First-principles data

Within DFT-LDA, K2SBr3I3 (R3m) is found to have a computed energy gap of 0.20 eV. A (100)-oriented surface of orthorhombic HInO2 (Pmn21) (film 6.7 angstroms in thickness) was studied in GGA-PBE, where its computed energy gap equals 1.60 eV. As measured, HInO2 (Pmn21) has an optical gap of 3.7 eV (at an unstated temperature, by diffuse reflectance, on a powder). β-MgCl2 (P-3m1) was studied in rev-vdW-DF2, where its computed energy gap equals 5.37 eV. Experimentally, MgCl2 (R-3m) has a band gap of 9.2 eV. Within GGA-PBE, a (001)-oriented surface of tetragonal chromium iron arsenide CrFeAs (P4/nmm) (film 11.7 angstroms in thickness) (remark: doubtful) is found to have a computed energy gap of 0.00 eV. Experimentally, bulk CrFeAs (P-62m) has a band gap of 0 eV (metallic, no gap). Within HSE06 hybrid DFT, GeBiSbTe4 (R3m) (remark: doubtful: the step to a band edge, which was taken from another method's bands, may not hold here) is found to have a computed energy gap of 0.35 eV. Experimentally, GeBiSbTe4 (trigonal, R-3m) has a band gap of 0.2 eV. Within PBE0@PBE, a 2D sheet of hafnium platinum sulfide HfPt2S6 is found to have a computed energy gap of 3.09 eV. cubic barium zirconium tin oxide Ba2ZrSnO6 (Fm-3m) was studied in r2SCAN meta-GGA, where its computed energy gap equals 4.79 eV. In the lab, BaZr0.5Sn0.5O3 (alloy, Pm-3m) shows a band gap of 4.2 eV (UV-vis diffuse reflectance at room temperature). orthorhombic Sn2GeSiN4 (Pma2) was studied in PBE0@PBE, where its computed energy gap equals 1.95 eV. Within PBE+D3, monoclinic Bi3SbS3Te3 (Cm) is found to have a computed energy gap of 0.53 eV. A (010) film of Si2N2O (about 8 Å thick) was studied in GGA-PBEsol, where its computed energy gap equals 3.01 eV. monoclinic copper cadmium tin oxide Cu2CdSnO4 (C2/m) was studied in GGA-PBEsol (remark: doubtful: the gap is so narrow that the bands may be crossed or inverted), where its computed energy gap equals 0.10 eV. Within AM05, monoclinic Ge2Sb2Te5 (Cm) is found to have a computed energy gap of 0.00 eV. In the lab, Ge2Sb2Te5 (amorphous) shows an optical gap of 0.7 eV (optical absorption). Within HSE06@PBE, trigonal barium strontium oxide BaSr2O3 (P-3m1) is found to have a computed energy gap of 4.29 eV. Within GGA-PBE, a (100)-oriented surface of MnP-type NiSi (Pnma) (film 7.7 angstroms in thickness) is found to have a computed energy gap of 0.00 eV. Measurements on bulk NiSi (Pnma) find a band gap of 0 eV (a metal, no gap). monoclinic Ga3AsSbP (Cm) was studied in vdW-DF-cx, where its computed energy gap equals 0.19 eV. monoclinic hafnium selenide HfSe2 (C2/m) was studied in HSE06@PBE, where its computed energy gap equals 0.99 eV. Experimentally, HfSe2 (CdI2-type layered hexagonal, P-3m1) has a band gap of 1.22 eV (single crystal, 300 K, optical absorption). A (100)-oriented surface of orthorhombic In2GaAs2Sb (Imm2) (film 4.3 angstroms in thickness) was studied in r2SCAN meta-GGA, where its computed energy gap equals 1.68 eV. The (110) surface of BeFeCoSi (F-43m) (7.5 Å film) was studied in GGA-PBE (remark: doubtful), where its computed energy gap equals 0.00 eV. Within HSE06 hybrid DFT, a 2D sheet of monoclinic InTaS2Se2 (Pm) (3-layer-thick film) is found to have a computed energy gap of 0.48 eV. monoclinic Zn2Ge2As3P (C2) was studied in GGA-PBE, where its computed energy gap equals 0.25 eV. rhombohedral SnGeSTe (R3m) was studied in HSE06 hybrid DFT, where its computed energy gap equals 0.39 eV. A (010)-oriented surface of orthorhombic AuGa intermetallic (Pnma) (film 5.6 angstroms in thickness) was studied in r2SCAN meta-GGA, where its computed energy gap equals 0.00 eV. In experiments on bulk AuGa (B31, Pnma), the band gap is 0 eV (a metal, no gap). Within HSE06 hybrid DFT, the (010) surface of orthorhombic CsPbBr3 (Pnma) (6.8 Å film) is found to have a computed energy gap of 4.42 eV. Within HSE06@PBE, rhombohedral ordered PbS0.5Se0.5 (R-3m) is found to have a computed energy gap of 0.81 eV. Experimentally, PbS0.5Se0.5 (alloy, Fm-3m) has a band gap of 0.33 eV (300 K). Within rev-vdW-DF2, a 2D sheet of monoclinic ordered Sb2Se1.5Te1.5 (C2/m) (2-layer-thick film) is found to have a computed energy gap of 0.31 eV. Experiment gives bulk Sb2Se1.5Te1.5 (alloy) an optical gap of 0.09 eV (optical properties). Within GGA-PBE, a (110)-oriented surface of bcc Fe (film 8.0 angstroms in thickness) is found to have a computed energy gap of 0.00 eV. Measurements on bulk Fe (Im-3m) find a band gap of 0 eV (a metal, no gap). A (10-10)-oriented surface of hexagonal indium scandium oxide InScO3 (P63/mmc) (film 6.0 angstroms in thickness) was studied in GGA-PBE, where its computed energy gap equals 1.47 eV. Within RPBE, a (001)-oriented surface of face-centered cubic Pt (film 5.9 angstroms in thickness) is found to have a computed energy gap of 0.00 eV. When bulk Pt (Fm-3m) is measured, the band gap is 0 eV (a metal, no gap). trigonal ordered CdS0.5Se0.5 (P3m1) was studied in PBE+D3(BJ), where its computed energy gap equals 0.67 eV. Within HSE06 hybrid DFT, trigonal WMoTe2S2 (P3m1) is found to have a computed energy gap of 0.87 eV. Within r2SCAN meta-GGA, 3C-SiC is found to have a computed energy gap of 1.74 eV. Measurements on it find a band gap of 2.2 eV (3C, 298 K). A 2D sheet of monoclinic Sb6Se2Te7 (C2/m) (1 layer thick) was studied in DFT-LDA, where its computed energy gap equals 0.64 eV.